Computed values

NaTiS₂ (sodium titanium disulfide) in No. 164, at p = 15 GPa by DFT (PBEsol) → V/N 15.0 Å³ per atom [expt.: NaTiS2 (R-3m) at ambient pressure: volume 17.87 Å³/atom (diffraction)]
Sn₃Se₄ in No. 12, under biaxial strain of -3% in the (001) plane, other dimensions fixed by hybrid DFT (HSE06) → D(E) averaged from about 0.2 eV below to about 0.2 eV above EF 0.284 states/eV per atom
Hf3Zr3GaBi2 in P-62m, +4.5% biaxial strain in the (11-20) plane by DFT (PBEsol) → D(E) averaged from about 0.2 eV below to about 0.2 eV above EF 0.380 states/eV per atom, E(ε) − E(0) 46.42 meV per atom, average of the two in-plane principal stresses (tension taken as positive) 7.104 GPa
Ti₂MoC₂ in No. 187 by HSE12 → D(E) averaged from about 0.2 eV below to about 0.2 eV above EF 0.267 states/eV per atom
CHCl₃ (chloroform) in No. 173, at p = 3 GPa by SCAN → computed E_gap 5.43 eV
Si₄CSn₃ in No. 25, ε_biax = -2% in the (001) plane by hybrid DFT (HSE06) → computed E_gap 0.00 eV
Ba₃CaRh₂O₈ in No. 164 by MACE-MPA-0 (machine-learned potential) → lowest zone-center optical phonon frequency (negative if imaginary) -156.9 cm^-1
Cu3AlGa2Te6 in Cm, Cm order with 40% unlike pairs by DFT (r2SCAN) → density 5.639 g/cm³, ⟨dNN⟩ 2.574 Å, unit-cell edge length a 7.369 Å, cell parameter along the b axis 12.79 Å, lattice parameter c 14.04 Å, lattice angle β of the conventional cell 90.03 deg
Pd₃Se₄ in No. 12, -0.5% [100] uniaxial strain by GAM → D(E) averaged from about 0.2 eV below to about 0.2 eV above EF 0.484 states/eV per atom
Rb₂AsSiH in No. 11 by hybrid DFT (HSE06) → computed E_gap 1.11 eV
Mg₂Zn₂SeTe₃ in No. 115 by AK13 → directionally averaged hole effective mass (harmonic mean) 0.548 m_e, median energy of optical transitions 6.193 eV
Sc₄Po₃Te in No. 221 by hybrid DFT (HSE06) → bulk modulus B 63 GPa
CO₂ (carbon dioxide) in No. 136, at p = 3 GPa by SevenNet-0+D3(BJ) (machine-learned potential) → V/N 11.6 Å³ per atom [expt.: CO2 (Pa-3) at ambient pressure: volume 14.82 Å³/atom (150 K, diffraction)]
NbV₂P in No. 63 by DFT (PBEsol) → ΔEf -0.77 eV atom⁻¹
MgLi2SiS4 in I-42m by PET-OMat-S (machine-learned potential) (remark: without LO-TO splitting) → maximum zone-center phonon frequency (no LO-TO splitting) 511 cm^-1
Sr₂YScAg₄Zn₄ in No. 12 by DFT (PBEsol) → V/N 22.0 Å³ per atom